Os$_{6}$GaB$_{3}$ [P6$_{3}$/mmc] | DFT (r2SCAN) | bulk modulus B$_{0}$: 340 GPa
LuPt$_{4}$Al [I4/mmm] | DFT (r2SCAN) | atomic volume: 16 A^3/atom
SbTeI [C2/m] | G0W0 with spin-orbit coupling | calculated VBM–CBM gap: 1.3 eV [experiment: SbTeI (phase not stated): optical gap 1.28 eV (in the basal plane, E perpendicular to c)]
BaHgO$_{2}$ [P$\bar{3}$1m] | DFT (r2SCAN) | atomic volume: 21 A^3/atom [experiment: BaHgO2 (P6322): volume 20.59 Å³/atom (diffraction)]
SrCd [Pm$\bar{3}$m] | DFT (r2SCAN) | net spin moment: 0.0 μ_B/atom
Cs$_{2}$MgHgF$_{6}$ [Fm$\bar{3}$m] | r2SCAN+rVV10 | net spin moment: 0.0 μ_B/atom
Rb$_{5}$Co$_{2}$F$_{12}$ [P$\bar{1}$] | r2SCAN+U | crystallographic density D$_{x}$: 3.75 g/cc | energy above the lowest-energy combination of other phases: 19 meV/atom
UNbO$_{4}$(OH)$_{2}$ [P2$_{1}$] | r2SCAN+rVV10 | crystallographic density D$_{x}$: 5.92 g/cc | cohesion energy: 6.00 eV/atom
BaSiN$_{2}$ [Cmce] | r2SCAN+rVV10 | crystallographic density D$_{x}$: 5.33 g/cc | energy above the lowest-energy combination of other phases: -134 meV/atom | cohesion energy: 5.61 eV/atom
RbLaSi(CN2)4 [I-4] | DFT (r2SCAN) | crystallographic density D$_{x}$: 2.75 g/cc | energy above the lowest-energy combination of other phases: 23 meV/atom | cohesion energy: 5.82 eV/atom
CsB2F7 [C2] | DFT (r2SCAN) | net spin moment: 0.0 μ_B/atom
V$_{3}$CP [Cmcm] | DFT (r2SCAN) | atomic volume: 11 A^3/atom